Simulation summary

Within PBEsol, HfZr2In [P4/mmm] is found to have an E_f of -0.26 eV/atom.

Within LDA, CaRhAs [P213] is found to have an average volume per atom of 20.5 A^3/atom.

CdBr₂ [I4̄2d, #122] was studied in r2SCAN, where its average volume per atom equals 35.0 A^3/atom.

Mo₃VSe₈ [Imm2, #44] was studied in rev-vdW-DF2, where its average volume per atom equals 20.3 A^3/atom.

RbIrPO6 [P312] was studied in MACE-MPA-0 (machine-learned potential), where its average volume per atom equals 15.5 A^3/atom.

SiC [P3m1, #156] (+1% biaxial strain in the (11-20) plane) was studied in r2SCAN50, where its theoretical bandgap energy equals 5.11 eV. When unstrained SiC (6H, P63mc) is measured, the band gap is 3.0 eV (298 K).

Within MS-PBEl, CrPt₅ [Cmmm, #65] is found to have a net magnetization of 0.46 μB/atom.

Rh₅Cu₂ [Immm, #71] (-2.4% uniaxial strain along [001]) was studied in r2SCAN, where its strain energy equals 7.265 meV/atom and its uniaxial tensile stress (negative in compression) equals -7.479 GPa.

Ag2VPO6 [C2/m] (+1% biaxial strain in the (100) plane) was studied in HLE17, where its electron effective mass equals 5.17 m_0.

Within r2SCAN, Ba₂Zr₂O₅ [P4/mmm, #123] is found to have a C44 of 68.36 GPa, a Poisson's ratio (Hill) of 0.227, a polycrystalline longitudinal elastic wave velocity v_l of 6.039 km s⁻¹, a shear sound speed (polycrystalline) of 3.587 km s⁻¹ and a Debye temperature derived from elastic moduli of 466.3 K.

BaPbScNbO₆ [R3, #146] was studied in r2SCAN (remark: doubtful), where its hole conductivity effective mass (directional harmonic mean) equals 2.644 m_0.

BeP₂ [P2₁/c, #14] (+1% biaxial strain in the (010) plane) was studied in r2SCAN, where its hole conductivity effective mass (directional harmonic mean) equals 0.435 m_0, its strain energy equals 1.948 meV/atom and its mean biaxial stress (tension positive) equals 1.944 GPa.

Within HSE06+D3, NbF₅ [P4/n, #85] (at 4.5 GPa) is found to have an average volume per atom of 12.1 A^3/atom. In experiments on NbF5 (C2/m) at ambient pressure, the volume is 14.72 Å³/atom (diffraction).

Within HSE12s, MgIr2Ga2 [P4/mbm] is found to have a density of states within about 0.2 eV of the Fermi energy of 0.202 states/eV per atom.

Within SevenNet-l3i5 (machine-learned potential), CoBi2O6 [P-31m] is found to have an incompressibility of 89 GPa.

Within PBEsol, MgCuGaTe₃ [Cm, #8] is found to have an incompressibility of 48 GPa.

Within PET-OMAD-S (machine-learned potential), Rb₂SiH₆ [Fm3̄m, #225] (-1% biaxial strain in the (111) plane) is found to have an average volume per atom of 14.0 A^3/atom.

Within SevenNet-l3i5 (machine-learned potential), ZrCr₄Co [P4/mmm, #123] (remark: without LO-TO splitting) is found to have a highest phonon wavenumber at q = 0 (without LO–TO splitting) of 339 cm⁻¹.

Within PET-MAD-S 1.6+D3(BJ) (machine-learned potential), Na2AgF3 [P-3m1] is found to have a VRH shear modulus G of 14.90 GPa, a VRH Young's modulus of 41.29 GPa, a C11 of 84.26 GPa, a C12 of 39.02 GPa, a C13 of 49.45 GPa and a C33 of 106.2 GPa.

FeSn [P6/mmm] was studied in LDA, where its average volume per atom equals 16.4 A^3/atom. As measured, FeSn (P6/mmm) has a volume of 18.15 Å³/atom (diffraction).

Within SevenNet-0 (machine-learned potential), Li₂TeF₆ [P312, #149] is found to have an average volume per atom of 12.7 A^3/atom.

Mn6NiBi2 [P-62m] was studied in PBEsol+DMFT, where its largest lasting magnetic moment of any d shell in the paramagnetic regime equals 3.726 μB and its maximum equal-time d-shell moment equals 3.835 μB.

hexagonal close-packed Lu (+0.75% uniaxial strain along [11-20]) was studied in vdW-DF2 (remark: without LO-TO splitting), where its highest phonon wavenumber at q = 0 (without LO–TO splitting) equals 116 cm⁻¹.

Cr₄Al₂SiC [P6̄m2, #187] was studied in PBEsol+DMFT, where its largest lasting magnetic moment of any d shell in the paramagnetic regime equals 1.240 μB, its maximum equal-time d-shell moment equals 2.354 μB and its effective mass enhancement equals 2.001.

Within PBEsol, NaLiV2Se3S [C2/m] (+1.5% biaxial strain in the (001) plane) is found to have an average volume per atom of 17.2 A^3/atom.

Within HSE06, Rb2Sc2As2S [I4/mmm] is found to have a theoretical bandgap energy of 0.00 eV.

PbCd₃S₃Te [R3m, #160] was studied in PBEsol, where its electron effective mass equals 0.15 m_0.

Within r2SCAN, ordered ScTa₀.₅Nb₀.₅O₄ [Pnc2, #30] (at 16 GPa) is found to have a cell length a of 4.931 angstrom, a b-axis length of 4.417 angstrom, a lattice parameter c of 11.95 angstrom, a density of 6.274 g cm⁻³, an average nearest-neighbor distance of 1.938 angstrom and a min. O–1NN distance of 1.874 angstrom.

SbGa₃Se₄Te₂ [Cm, #8] was studied in r2SCAN, where its average volume per atom equals 29.9 A^3/atom.

ordered Pb₂HgSe₂.₅Te₀.₅ [P3̄m1, #164] was studied in r2SCAN+SOC, where its E_f equals -0.41 eV/atom.

Within MACE-MPA-0 (machine-learned potential), UPd₄Al [F4̄3m, #216] is found to have an E_f of -0.38 eV/atom.

ordered Mg₀.₁₂₅Hg₀.₈₇₅S₀.₅Se₀.₅ [P3m1, #156] was studied in PET-OMat-S (machine-learned potential), where its E_f equals -0.30 eV/atom.